DFT results

We ran DD-r2SCANH on trigonal ordered Mg0.5Cd0.5S (space group No. 156) (at the lattice parameters of MgZnS2) and found that its calculated smallest direct gap is 4.210 eV.
When orthorhombic ordered Cd0.75Hg0.25Se (space group No. 38) is calculated with HSE06, the calculated smallest direct gap is 0.988 eV.
When tetragonal ordered Mg0.25Cd0.25Zn0.5S (space group No. 121) is calculated with r2SCANh, the calculated smallest direct gap is 3.208 eV.
We ran HSE06 on orthorhombic WO3 (tungstia) (space group No. 60) (at 8 GPa) and found that its calculated smallest direct gap is 2.967 eV. In the lab, WO3 (P21/c) at ambient pressure shows a smallest direct gap of 3.5 eV (direct optical gap, photoelectrochemical).
When Be2Sn2P3Bi (space group C2) is calculated with HSE06, the calculated smallest direct gap is 0.928 eV.
We ran HSE06 on cubic Rb2SeBr6 (space group No. 225) (at the lattice parameters of Rb2SeCl6) and found that its calculated smallest direct gap is 2.688 eV, its hole mass (harmonic mean over directions) is 1.284 m_e, its shear modulus (Hill average) is 12.04 GPa, its Young's modulus (Hill average) is 31.53 GPa, its elastic constant C11 is 38.09 GPa and its elastic constant C12 is 22.20 GPa.
When orthorhombic Se (elemental selenium) (space group No. 20) (ε = -3% along [010], all other strain components zero) is calculated with HSE12, the calculated smallest direct gap is 2.265 eV and the hole mass (harmonic mean over directions) is 0.805 m_e. Experiment gives unstrained Se (P3221) a smallest direct gap of 1.95 eV (at an unstated temperature). Experiment gives unstrained Se (trigonal, P3121) a hole mass of 1.4 m_e (density-of-states).
We ran HSEsol on monoclinic CdAl4As2P2S (space group No. 6) ((001) plane strained biaxially by +1.5%, remaining dimensions unchanged) and found that its calculated smallest direct gap is 2.291 eV.
When Cd2Hg3S2Se3 (space group Cm) (-3.6% biaxial strain in the (100) plane, other dimensions held) is calculated with B1WC, the calculated smallest direct gap is 0.603 eV.
We ran B3LYP on monoclinic C6H4BrNO (space group No. 4) (at 2 GPa) and found that its calculated smallest direct gap is 2.900 eV.
We ran HSE06 on alpha-bismuth sesquioxide ([100] axis strained uniaxially by +1%) and found that its calculated smallest direct gap is 3.549 eV. Experiment gives unstrained Bi2O3 (β, tetragonal, P-421c) a band gap of 2.58 eV.
When rhombohedral ordered MgZr0.5Ti0.5O3 (space group No. 146) ((11-20) biaxial strain, ε = +3%) is calculated with HSE06, the calculated smallest direct gap is 5.317 eV and the median energy of the optical transitions is 9.036 eV.